1. CuPt-ordered Ga0.5Al0.5As [R3m, no. 160]: PET-MAD-S 1.6 (machine-learned potential) bulk elastic modulus 67 GPa
2. Cd3Se3O10 [P21], -4.5% biaxial strain in the (010) plane: PBE0@PBE calculated band gap 5.72 eV [expt.: unstrained Cd3Se3O10 (P21): band gap 4.39 eV (298 K, UV-vis diffuse reflectance)]
3. MoFe2B4 [Immm], +1.5% uniaxial strain along [001], other dimensions held: LDA (VWN) N(E) within ~0.2 eV of E_F 0.579 states/eV per atom, electron spin polarization in an energy window around E_F -59.44 %, maximum site-projected spin moment 0.689 μB
4. hafnium niobium oxide Hf3NbO8 [Pm-3m, no. 221]: PBEsol formation enthalpy -3.27 eV per atom
5. BaVO2S [Pmm2], +1.5% uniaxial strain along [010]: PBE (remark: doubtful) energy difference ΔE with respect to the unstrained lattice 1.078 meV/atom
6. PbBa2GeF12 [C2/m, no. 12]: PW91 cell volume per atom 15.6 Å³ per atom
7. Au-Cu-In-Sn compound Au3Cu3In2Sn [P3m1, no. 156]: SevenNet-0 (machine-learned potential) (remark: doubtful: it relaxed to a cell whose proportions differ from the given one's by over 8%) cell volume per atom 19.8 Å³ per atom
8. Ba2LaSbO6 [R-3], +1.5% shear strain between [1-100] and [11-20]: r²SCAN avg. NN distance r_NN 2.189 angstrom, minimum first-shell coordination distance d_min of La 2.355 angstrom, maximum first-shell bond length around lanthanum 2.367 angstrom
9. ilmenite-type magnesium metastannate: PBE harmonic average of the effective mass of holes over crystal directions 1.940 m_0
10. Ta-Mo compound TaMo [Cmmm, no. 65], (001) plane strained biaxially by +0.8%: PBE calculated band gap 0.00 eV
11. hafnium vanadium nitride Hf2V3N5 [R-3m, no. 166]: MACE-MPA-0 (machine-learned potential) formation enthalpy -1.34 eV per atom
12. titanium(III) phosphide [P6_3/mmc, no. 194]: PBE Fermi-level density of states 0.842 states/eV per atom, electron spin polarization in an energy window around E_F 16.67 %, maximum site-projected spin moment 0.337 μB
13. Ag2NaSbS4 [I-42m, no. 121]: WC harmonic average of the effective mass of holes over crystal directions 0.815 m_0
14. hafnium platinum sulfide HfPtS4 [P2/m, no. 10], -3.6% (100) biaxial strain, out-of-plane dimension fixed: GW (G0W0@PBE) calculated E_g^dir 1.220 eV
15. Li6SiWTe8 [P-42m, no. 111], (001) plane strained biaxially by -0.8%: PBE cell volume per atom 36.0 Å³ per atom
16. HfTi3Si4 [Pmmm]: r²SCAN length of lattice vector a 3.717 angstrom, b-axis length 3.840 angstrom, length of lattice vector c 8.470 angstrom, density ρ 5.967 g/cm3, avg. NN distance r_NN 2.672 angstrom
17. L10 FePd [P4/mmm, no. 123]: PBE total magnetic moment per atom 1.64 Bohr magnetons per atom [expt.: FePd (disordered fcc, Fm-3m): saturation moment per atom 1.5 μB (298 K, atomically disordered)]
18. tin(IV) oxide [P-3m1, no. 164]: LDA calculated E_g^dir 1.877 eV [expt.: SnO2 (P42/mnm): band gap 3.6 eV (300 K, optical)]
19. ordered Sn0.0625Ge0.0625Si0.875 [P-42m, no. 111]: optB86b-vdW CBM effective mass 0.27 m_0
20. ordered In0.5Ga0.5Sb [F-43m, no. 216]: SevenNet-0 (machine-learned potential) cell volume per atom 33.3 Å³ per atom
21. lithium vanadium selenide Li2VSe2 [Fmm2, no. 42]: r²SCAN (remark: doubtful: it includes the strain energy of another functional's geometry) E_rel (reference: P-4m2 ordering, 67% unlike pairs) 53.41 meV/atom
22. Ga3N2As [P3m1], +0.5% biaxial strain in the (0001) plane: PBEsol N(E) within ~0.2 eV of E_F 0.130 states/eV per atom, energy difference ΔE with respect to the unstrained lattice 0.295 meV/atom, average in-plane stress (tensile positive) 1.136 GPa
23. trigonal K1.5Na0.5SeO4: PBEsol cell volume per atom 15.9 Å³ per atom [expt.: volume 16.29 Å³/atom (diffraction)]
24. TaNiAl2 [I-4m2]: LDA length of lattice vector a 3.742 angstrom, length of lattice vector c 7.985 angstrom, density ρ 8.720 g/cm3, avg. NN distance r_NN 2.646 angstrom, minimum first-shell coordination distance d_min of Ni 2.646 angstrom, maximum first-shell bond length around nickel 2.736 angstrom
25. strontium titanium trioxide [P4mm, no. 99]: PBEsol formation enthalpy -3.28 eV per atom [expt.: SrTiO3 (cubic, Pm-3m): formation enthalpy -1684 kJ/mol, or -3.491 eV/atom]
26. zinc blende Si0.5Ge0.5: r²SCAN length of lattice vector a 5.545 angstrom, density ρ 3.924 g/cm3, avg. NN distance r_NN 2.401 angstrom, minimum first-shell coordination distance d_min of Ge 2.401 angstrom, maximum first-shell bond length around germanium 2.401 angstrom
27. hafnium molybdenum nitride HfMoN2 [P-3m1, no. 164], uniaxial [1-100] strain of +1.5%: r²SCAN cell volume per atom 11.0 Å³ per atom
28. Ge5Si2C [P3m1, no. 156], (0001) plane strained biaxially by -1%: LDA cell volume per atom 18.6 Å³ per atom
29. ordered Na0.25Li1.75O [P-43m, no. 215]: PBE CBM effective mass 0.62 m_0
30. Hf-Co-Cu-Al compound HfCoCuAl [Pmm2, no. 25]: SCAN N(E) within ~0.2 eV of E_F 0.624 states/eV per atom, avg. Fermi velocity v_F 3.923 10⁵ m/s
31. Ga2AlAs3 [P3m1]: HSE06@PBE calculated E_g^dir 1.560 eV
32. ordered Ga0.75Al0.25N [P3m1, no. 156], uniaxial [0001] strain of -1.5%: GFN1-xTB (tight binding) energy difference ΔE with respect to the unstrained lattice 1.590 meV/atom, tension-positive uniaxial stress -2.658 GPa